Calculated properties

SrIn2P2 in P63/mmc by r2SCAN => a-axis length 4.123 angstrom, length of lattice vector c 17.94 angstrom, mass density 4.769 g/cc, avg. NN distance rNN 2.726 angstrom; vs experimental value: a = 4.095, c = 17.812 Å (90 K, diffraction)
C40 vanadium disilicide in P6222 by HSE06 => formation energy per atom -0.5 eV per atom; vs experimental value: formation enthalpy = -125.52 kJ/mol, or -0.43364 eV/atom (298 K)
Ag1 N2 Si1 Ti4 in P-6m2 by r2SCAN => mass density 5.726 g/cc, avg. NN distance rNN 2.247 angstrom, a-axis length 2.988 angstrom, length of lattice vector c 13.33 angstrom, mean distance d_avg of the 12 nearest atoms from the Ag site 2.948 angstrom
ilmenite cadmium metastannate, -0.75% uniaxial strain along [11-20] by PBEsol (remark: doubtful) => ⟨ε∞⟩ 4.982, orientationally averaged refractive index in the long-wavelength limit 2.232
Ge1 Hg2 Te4 in I-42m by HSE06 => formation energy per atom -0.2 eV per atom
HfTaGaC in P-3m1, -0.5% biaxial strain in the (11-20) plane by PET-MAD-S 1.6 (machine-learned potential) => V/N 15 Å³ per atom
ScIr2AuB2 in Cmmm by HSE06 (remark: without LO-TO splitting) => highest phonon wavenumber at q = 0 (without LO–TO splitting) 652 cm^-1
Cu1 Ga3 Sb2 Te2 in P-4m2 by PBEsol => V/N 28 Å³ per atom